First-principles data

[r2SCAN meta-GGA] lutetium magnesium oxide (Lu₂Mg₃O₆) [Cmc2₁]: incompressibility = 155 GPa
[r2SCAN meta-GGA] terbium platinum hydride (TbPt₃H) [R3m]: incompressibility = 181 GPa
[r2SCAN meta-GGA] zirconium nickel phosphide (ZrNi₂P₂) [I4/mmm]: incompressibility = 189 GPa
[r2SCAN meta-GGA] samarium aluminum oxide (SmAlO₃) [R3̄c]: incompressibility = 211 GPa [observed: SmAlO3 (orthorhombic perovskite, Pnma): bulk modulus 198 GPa (Brillouin scattering)]
[r2SCAN+rVV10] AlTi₄Ge₂AsO₁₆ [Pmma]: incompressibility = 244 GPa
[r2SCAN meta-GGA] Li₂CuPSe₄ [I4̄]: incompressibility = 39 GPa
[r2SCAN meta-GGA] intermetallic Zr₂Co₃Ir [R3̄m]: incompressibility = 175 GPa
[r2SCAN+rVV10] stannite Cu₂CdGeSe₄ [I4̄2m]: incompressibility = 67 GPa
[r2SCAN+rVV10] ordered OsSb₀.₅P₃.₅ [P1]: incompressibility = 135 GPa
[r2SCAN+rVV10] Cs2(SH)(SeH) [P4/m]: incompressibility = 17 GPa
[r2SCAN+rVV10] BiOCl [R3̄m]: incompressibility = 35 GPa [observed: BiOCl (P4/nmm): bulk modulus 54 GPa (nanostructure, high-pressure X-ray diffraction)]
[r2SCAN+rVV10] cesium silver antimonide (Cs₃Ag₃Sb₂) [R3̄m]: incompressibility = 20 GPa
[r2SCAN+rVV10] KLa₇Pt₂Rh₂Te₆ [P3̄m1]: incompressibility = 60 GPa
[r2SCAN+rVV10] praseodymium indium arsenide (Pr₉In₂As₈) [R3̄m]: incompressibility = 72 GPa
[r2SCAN+U] copper titanium oxide (Cu₂Ti₈O₁₇) [P1̄]: incompressibility = 44 GPa
[r2SCAN+rVV10] calcium indium oxide (Ca₃In₄O₉) [C2/m]: incompressibility = 150 GPa
[r2SCAN+rVV10] Tl₄AlBr₃Cl₄ [P6₃]: incompressibility = 16 GPa
[r2SCAN+rVV10] yttrium silver hafnium telluride (YAgHfTe₄) [P2/m]: incompressibility = 33 GPa
[r2SCAN meta-GGA] PdSbO₄ [I4₁md]: incompressibility = 195 GPa
[r2SCAN meta-GGA] Ca₂Gd₄Al₇Si₃O₂₃N [C2]: incompressibility = 176 GPa
[r2SCAN meta-GGA] zirconium carbide (ZrC₅₃) [F4̄3m]: incompressibility = 413 GPa
[r2SCAN meta-GGA] intermetallic Ni₂Rh₃ [P2₁/m]: incompressibility = 230 GPa
[r2SCAN meta-GGA] Pd13Be11Ga2 [P4/mmm]: incompressibility = 183 GPa
[r2SCAN+rVV10] CaBeSi2S6 [I4/mcm]: incompressibility = 42 GPa
[r2SCAN meta-GGA] zirconium beryllium carbide (ZrBe₂C₂) [P3̄m1]: incompressibility = 216 GPa
[r2SCAN meta-GGA] HfTa₂Co₂CuInSn₂ [Amm2]: incompressibility = 153 GPa
[r2SCAN meta-GGA] intermetallic ScPdSn [F4̄3m]: incompressibility = 103 GPa
[r2SCAN meta-GGA] Sc₁₂Co₂IrInSi₂ [Immm]: incompressibility = 82 GPa
[r2SCAN+rVV10] M'-type GdTaO₄: incompressibility = 165 GPa
[r2SCAN+rVV10] LaBr2Cl [P21/m]: incompressibility = 35 GPa
[r2SCAN+U] Ba2NiPtO6 [Pmn21]: incompressibility = 81 GPa
[r2SCAN+U] Mo2O3 [Pbca]: incompressibility = 204 GPa